formula & symmetry & case & method & result & experimental value \\
\hline
Pr2O3 & P-3m1 & -0.5% uniaxial strain along [0001] & GGA-PBEsol & lattice constant a 3.785 Å; lattice constant c 5.829 Å; density 7.573 g/cm³; mean distance to the nearest neighbour 2.343 Å; shortest distance from O to its first shell of neighbours 2.278 Å; longest distance from O to its first shell of neighbours 2.601 Å & unstrained Pr2O3 (hexagonal, P-3m1): density 7.07 g/cm³ (printed as relative density); unstrained Pr2O3 (trigonal, P-3m1): a = 3.859, c = 6.008 Å \\
V$_6$Rh$_7$Ga$_{16}$ & #225 & - & GGA-PBE & lattice constant a 12.13 Å & - \\
Ag$_2$CuIn & #156 & P = 2 GPa & r²SCAN & lattice constant a 2.961 Å; lattice constant c 27.49 Å; density 9.408 g/cm³; mean distance to the nearest neighbour 2.768 Å; shortest distance from In to its first shell of neighbours 2.738 Å; longest distance from In to its first shell of neighbours 3.062 Å & - \\
manganese metagermanate ilmenite & - & - & PBE+U & lattice constant a 5.094 Å; lattice constant c 14.56 Å & a = 5.015, c = 14.324 Å (X-ray diffraction) \\
Sr2TiNbO6 & P4/mmm & +1% biaxial strain in the (001) plane & GGA-PBEsol & lattice constant a 4.003 Å; lattice constant c 7.876 Å; density 5.422 g/cm³; mean distance to the nearest neighbour 2.130 Å; shortest distance from O to its first shell of neighbours 1.956 Å; longest distance from O to its first shell of neighbours 2.001 Å & - \\
marcasite-type RuAs2 & Pnnm & - & GGA-PBEsol & lattice constant a 5.431 Å; lattice constant b 6.171 Å; lattice constant c 2.967 Å; density 8.380 g/cm³; mean distance to the nearest neighbour 2.435 Å; shortest distance from Ru to its first shell of neighbours 2.435 Å & a = 5.41, b = 6.17 Å (on the paper's own axes), density 8.364 g/cm³ (loellingite, 298 K) \\
NiCu$_2$Al & #10 & under biaxial strain of +2.4% in the (010) plane & GGA-PBEsol & lattice constant a 4.271 Å; lattice constant b 2.641 Å; lattice constant c 4.399 Å; density 7.352 g/cm³; mean distance to the nearest neighbour 2.511 Å; shortest distance from Cu to its first shell of neighbours 2.511 Å & - \\
Rb$_2$Bi$_2$Fe$_2$O$_7$ & #164 & - & PBE+U & lattice constant a 6.075 Å; lattice constant c 8.713 Å & - \\
Fe2PtNi9 & Cmmm & +0.8% uniaxial strain along [100] & GGA-PBEsol & lattice constant a 5.044 Å; lattice constant b 15.00 Å; lattice constant c 3.489 Å; density 10.50 g/cm³; mean distance to the nearest neighbour 2.450 Å; shortest distance from Pt to its first shell of neighbours 2.522 Å & - \\
Co$_{10}$NiCu & #156 & under biaxial strain of -1.6% in the (0001) plane & GGA-PBE & lattice constant a 2.462 Å; lattice constant c 24.65 Å; density 9.135 g/cm³; mean distance to the nearest neighbour 2.456 Å; shortest distance from Ni to its first shell of neighbours 2.462 Å; longest distance from Ni to its first shell of neighbours 2.507 Å & - \\
ordered In$_{0.875}$Ga$_{0.125}$P$_{0.75}$As$_{0.25}$ & #6 & - & LDA & lattice constant a 7.126 Å; lattice constant b 4.119 Å; lattice constant c 13.64 Å; density 5.093 g/cm³; mean distance to the nearest neighbour 2.484 Å; β of the conventional cell 99.99 ° & - \\
brookite TiO2 & Pbca & -1.5% uniaxial strain along [010] & GGA-PBE & lattice constant a 5.208 Å; lattice constant b 9.125 Å; lattice constant c 5.532 Å; density 4.035 g/cm³; mean distance to the nearest neighbour 1.885 Å; shortest distance from Ti to its first shell of neighbours 1.865 Å & TiO2 (Pbca): a = 5.138 Å (single crystal, 298 K, single-crystal X-ray diffraction, on the paper's own axes); unstrained TiO2 (brookite, Pbca): density 4.14 g/cm³ \\
Mg$_3$Mn$_4$O$_7$ & #71 & under biaxial strain of -3.6% in the (100) plane & GGA-PBEsol & lattice constant a 3.132 Å; lattice constant b 4.107 Å; lattice constant c 20.71 Å; density 5.045 g/cm³; mean distance to the nearest neighbour 2.054 Å; shortest distance from Mg to its first shell of neighbours 2.053 Å & - \\
beta-tridymite silica & #194 & under biaxial strain of -2% in the (11$\bar{2}$0) plane & GGA-PBE & lattice constant a 5.254 Å; lattice constant c 8.487 Å; density 1.929 g/cm³; mean distance to the nearest neighbour 1.612 Å; shortest distance from Si to its first shell of neighbours 1.607 Å; longest distance from Si to its first shell of neighbours 1.619 Å & unstrained SiO2 (high tridymite, P63/mmc): density 2.2 g/cm³ (high-temperature form); unstrained SiO2 (tridymite, P63/mmc): a = 5.046, c = 8.256 Å \\
Li$_2$MnAlF$_7$ & #74 & - & PBE+U & lattice constant a 7.390 Å; lattice constant b 10.40 Å; lattice constant c 6.930 Å & - \\
Ba$_3$ZrTi$_2$O$_9$ & #99 & under biaxial strain of -2.4% in the (001) plane & GGA-PBEsol & lattice constant a 3.967 Å; lattice constant c 12.62 Å; density 6.210 g/cm³; mean distance to the nearest neighbour 2.109 Å; shortest distance from Ba to its first shell of neighbours 2.743 Å; longest distance from Ba to its first shell of neighbours 3.196 Å & - \\
Ta$_5$CN$_4$ & #166 & P = 1.5 GPa & GGA-PBEsol & lattice constant a 3.108 Å; lattice constant c 37.93 Å; density 15.28 g/cm³; mean distance to the nearest neighbour 2.180 Å; shortest distance from Ta to its first shell of neighbours 2.167 Å; longest distance from Ta to its first shell of neighbours 2.249 Å & - \\
ZrSi$_2$O$_6$ & #21 & P = 3 GPa & GGA-PBEsol & lattice constant a 5.138 Å; lattice constant b 9.770 Å; lattice constant c 5.962 Å; density 2.701 g/cm³; mean distance to the nearest neighbour 1.648 Å; mean distance from the Zr site to its 4 nearest neighbours 1.934 Å & - \\
ordered W$_{0.5}$Mo$_{0.5}$Ni & #25 & under biaxial strain of +0.8% in the (100) plane & GGA-PBEsol & lattice constant a 2.602 Å; lattice constant b 4.278 Å; lattice constant c 4.652 Å; density 12.74 g/cm³; mean distance to the nearest neighbour 2.593 Å; shortest distance from W to its first shell of neighbours 2.601 Å & - \\
HfVPtSe6 & P3m1 & +2% biaxial strain in the (11-20) plane & PBE+D3(BJ) & lattice constant a 3.690 Å; lattice constant c 17.06 Å; density 7.525 g/cm³; mean distance to the nearest neighbour 2.566 Å; shortest distance from V to its first shell of neighbours 2.532 Å; longest distance from V to its first shell of neighbours 2.575 Å & - \\
Ru$_3$Cu$_4$Al$_3$ & #6 & P = 10 GPa & r²SCAN & lattice constant a 4.854 Å; lattice constant b 4.067 Å; lattice constant c 6.371 Å; density 8.669 g/cm³; mean distance to the nearest neighbour 2.447 Å; shortest distance from Cu to its first shell of neighbours 2.395 Å & - \\
ordered Mg$_{0.4}$Zn$_{0.6}$O & #160 & - & GGA-PBEsol & lattice constant a 3.230 Å; lattice constant c 39.41 Å; density 4.543 g/cm³; mean distance to the nearest neighbour 1.972 Å & - \\
OsRuB4 & Pmm2 & - & GGA-PBEsol & lattice constant a 2.857 Å; lattice constant b 4.649 Å; lattice constant c 4.042 Å; density 10.35 g/cm³; mean distance to the nearest neighbour 1.932 Å; shortest distance from Ru to its first shell of neighbours 2.160 Å & - \\
ZrNi$_4$As$_2$ & #136 & under biaxial strain of +1% in the (001) plane & GGA-PBEsol & lattice constant a 7.062 Å; lattice constant c 3.680 Å; density 8.610 g/cm³; mean distance to the nearest neighbour 2.406 Å; shortest distance from Zr to its first shell of neighbours 2.830 Å; longest distance from Zr to its first shell of neighbours 3.110 Å & - \\